First-principles data

1. Ti₃WSi₈ (space group #38), ε_[100] = -1%, uniaxial: DFT-PBE lattice parameter along the a axis 7.086 Å, lattice constant b 3.540 Å, lattice constant c 13.64 Å, D_calc 5.361 g cm⁻³, mean nearest-neighbor separation 2.491 Å, minimum distance from Ti to its nearest neighbors 2.552 Å
2. B20 RuGe: DFT-PBEsol lattice parameter along the a axis 4.829 Å, D_calc 10.24 g cm⁻³, mean nearest-neighbor separation 2.449 Å, minimum distance from Ge to its nearest neighbors 2.449 Å, longest Ge–X distance (X = first-shell neighbor) 3.002 Å; vs measured: a = 4.846 Å (FeSi type, x-ray diffraction)
3. Mg2NiCd2Zn (space group F222), +2% uniaxial strain along [100]: DFT (r2SCAN) lattice parameter along the a axis 5.457 Å, lattice constant b 8.586 Å, lattice constant c 18.36 Å, D_calc 6.140 g cm⁻³, mean nearest-neighbor separation 2.636 Å, minimum distance from Cd to its nearest neighbors 2.692 Å
4. ZrPbPBr, two-dimensional crystal: DFT-PBEsol lattice parameter along the a axis 3.562 Å, lattice constant b 6.066 Å, mean nearest-neighbor separation 2.653 Å, thickness d from the bottommost to the topmost atom 7.456 Å, minimum distance from Pb to its nearest neighbors 2.643 Å, longest Pb–X distance (X = first-shell neighbor) 2.643 Å
5. Hf₂ZrTiS₈ (space group #25), under 4.5 GPa: DFT-PBEsol lattice parameter along the a axis 4.177 Å, lattice constant b 8.646 Å, lattice constant c 6.144 Å, D_calc 5.631 g cm⁻³, mean nearest-neighbor separation 2.465 Å, average distance from the S site to the atoms in its nearest-neighbour shell 2.745 Å
6. Mo2S2SeTe (space group P3m1), +1.2% biaxial strain in the (0001) plane: PBE+D3(BJ) lattice parameter along the a axis 3.298 Å, lattice constant c 12.55 Å, D_calc 6.496 g cm⁻³, mean nearest-neighbor separation 2.507 Å, minimum distance from Te to its nearest neighbors 2.695 Å, longest Te–X distance (X = first-shell neighbor) 2.695 Å
7. Cu₃TaAs₂I₂ (space group #35), -1.5% (010) biaxial strain: DFT-PBEsol lattice parameter along the a axis 7.950 Å, lattice constant b 8.250 Å, lattice constant c 5.712 Å, D_calc 6.872 g cm⁻³, mean nearest-neighbor separation 2.437 Å, minimum distance from Cu to its nearest neighbors 2.364 Å
8. Ta₄Mo₂RuCo (space group #166), +2% (0001) biaxial strain: DFT-PBEsol lattice parameter along the a axis 4.536 Å, lattice constant c 21.39 Å, D_calc 14.06 g cm⁻³, mean nearest-neighbor separation 2.656 Å, minimum distance from Co to its nearest neighbors 2.651 Å, longest Co–X distance (X = first-shell neighbor) 2.763 Å
9. ordered Cd₀.₅Zn₀.₅S (space group #160), -3% (0001) biaxial strain: DFT-PBE lattice parameter along the a axis 3.884 Å, lattice constant c 20.24 Å, D_calc 4.557 g cm⁻³, mean nearest-neighbor separation 2.385 Å, minimum distance from S to its nearest neighbors 2.335 Å, longest S–X distance (X = first-shell neighbor) 2.533 Å
10. monoclinic sodium hexafluoroscandate, +1% (001) biaxial strain: DFT-PBEsol lattice parameter along the a axis 5.628 Å, lattice constant b 5.870 Å, lattice constant c 9.718 Å, D_calc 2.853 g cm⁻³, mean nearest-neighbor separation 2.100 Å, minimum distance from Sc to its nearest neighbors 2.012 Å; vs measured: Na3ScF6 (P21/c): a = 5.602 Å (diffraction, on the paper's own axes); unstrained Na3ScF6 (β, P21/c): density 2.87 g/cm³ (X-ray density, X-ray diffraction)
11. Pb₂HfTiO₆ (space group #25), -3% (001) biaxial strain: DFT-PBE lattice parameter along the a axis 3.932 Å, lattice constant b 7.771 Å, lattice constant c 4.696 Å, D_calc 8.526 g cm⁻³, mean nearest-neighbor separation 2.033 Å, minimum distance from O to its nearest neighbors 1.753 Å
12. CoNiCu (space group #44), -1.5% (100) biaxial strain: DFT-PBEsol lattice parameter along the a axis 2.489 Å, lattice constant b 3.467 Å, lattice constant c 7.301 Å, D_calc 9.550 g cm⁻³, mean nearest-neighbor separation 2.418 Å, minimum distance from Cu to its nearest neighbors 2.417 Å
13. HfTiTa₂Si₈ (space group #6): DFT (r2SCAN) lattice parameter along the a axis 7.136 Å, lattice constant b 3.584 Å, lattice constant c 7.263 Å, D_calc 7.495 g cm⁻³, mean nearest-neighbor separation 2.515 Å, β (conventional cell) 104.2 °
14. CsAg₂In₂As₃ (space group #115), +1.5% (001) biaxial strain: DFT-PBEsol lattice parameter along the a axis 4.480 Å, lattice constant c 10.54 Å, D_calc 6.305 g cm⁻³, mean nearest-neighbor separation 2.796 Å, minimum distance from In to its nearest neighbors 2.743 Å, longest In–X distance (X = first-shell neighbor) 3.182 Å
15. Pb2GaNbO6 (space group P4/mmm): DFT-PBEsol lattice parameter along the a axis 3.972 Å, lattice constant c 7.936 Å, D_calc 8.926 g cm⁻³, mean nearest-neighbor separation 2.109 Å, minimum distance from O to its nearest neighbors 1.965 Å, longest O–X distance (X = first-shell neighbor) 2.003 Å
16. Sc4InN5 (space group Immm): DFT-PBEsol lattice parameter along the a axis 3.198 Å, lattice constant b 4.511 Å, lattice constant c 15.91 Å, D_calc 5.276 g cm⁻³, mean nearest-neighbor separation 2.223 Å, minimum distance from N to its nearest neighbors 2.197 Å
17. SiC₃ (space group #44), ε_[100] = +2%, uniaxial: DFT-PBEsol lattice parameter along the a axis 2.834 Å, lattice constant b 9.417 Å, lattice constant c 4.906 Å, D_calc 3.253 g cm⁻³, mean nearest-neighbor separation 1.626 Å, minimum distance from Si to its nearest neighbors 1.843 Å
18. ZnSnSb2 (space group I-42d), +0.8% uniaxial strain along [001]: DFT-PBEsol lattice parameter along the a axis 6.260 Å, lattice constant c 12.72 Å, D_calc 5.697 g cm⁻³, mean nearest-neighbor separation 2.678 Å, minimum distance from Zn to its nearest neighbors 2.628 Å, longest Zn–X distance (X = first-shell neighbor) 2.628 Å; vs measured: unstrained ZnSnSb2 (I-42d): a = 6.284, c = 12.556 Å (295 K, powder XRD); unstrained ZnSnSb2 (chalcopyrite, I-42d): density 5.752 g/cm³ (X-ray)
19. Se (selenium) (space group #152): PBE+D3(BJ) lattice parameter along the a axis 4.059 Å, lattice constant c 5.136 Å, D_calc 5.367 g cm⁻³, mean nearest-neighbor separation 2.445 Å, minimum distance from Se to its nearest neighbors 2.445 Å, longest Se–X distance (X = first-shell neighbor) 2.445 Å; vs measured: a = 4.364, c = 4.959 Å (gray, hexagonal), density 4.81 g/cm³ (hexagonal chains, 298 K)
20. TaSi2 (space group Fddd): DFT-PBE lattice parameter along the a axis 4.800 Å, lattice constant b 8.532 Å, lattice constant c 8.662 Å, D_calc 8.881 g cm⁻³, mean nearest-neighbor separation 2.548 Å; vs measured: TaSi2 (P6222): density 9.08 g/cm³
21. CoCO3 (space group R-3c), spins ferromagnetic: DFT-PBE lattice parameter along the a axis 4.692 Å, lattice constant c 15.01 Å, D_calc 4.143 g cm⁻³, mean nearest-neighbor separation 1.463 Å; vs measured: CoCO3 (R-3c): a = 4.662, c = 14.955 Å (powder, X-ray diffraction); CoCO3 (sphaerocobaltite, R-3c): density 4.13 g/cm³
22. Gd2CuO4 (space group I4/mmm), -1% uniaxial strain along [110]: DFT-PBEsol lattice parameter along the a axis 3.844 Å, lattice constant c 11.81 Å, D_calc 8.415 g cm⁻³, mean nearest-neighbor separation 2.113 Å, minimum distance from Gd to its nearest neighbors 2.257 Å, longest Gd–X distance (X = first-shell neighbor) 2.257 Å; vs measured: unstrained Gd2CuO4 (I4/mmm): a = 3.892, c = 11.878 Å (295 K, X-ray diffraction)
23. 3C-gallium(III) phosphide: DFT-PBE lattice parameter along the a axis 5.504 Å, D_calc 4.012 g cm⁻³, mean nearest-neighbor separation 2.383 Å, shortest Ga nearest-neighbor distance 2.383 Å; vs measured: a = 5.45 Å (zincblende, 300 K), density 4.138 g/cm³ (zinc blende)
24. Pb₈S₂Se₃Te₃ (space group #25), ε_[001] = -1%, uniaxial: DFT-PBE lattice parameter along the a axis 4.456 Å, lattice constant b 8.912 Å, lattice constant c 12.79 Å, D_calc 7.654 g cm⁻³, mean nearest-neighbor separation 2.983 Å, minimum distance from Te to its nearest neighbors 3.093 Å